Experiment gives CuY (Pm-3m) a formation enthalpy of -39 kJ/mol.
Task: estimate the r²SCAN result for CsCl-type CuY.
Answer: formation energy -0.22 eV per atom

Q: What does r²SCAN give for B2GaSc2 (Pmma)?
A: The formation energy is -0.78 eV per atom.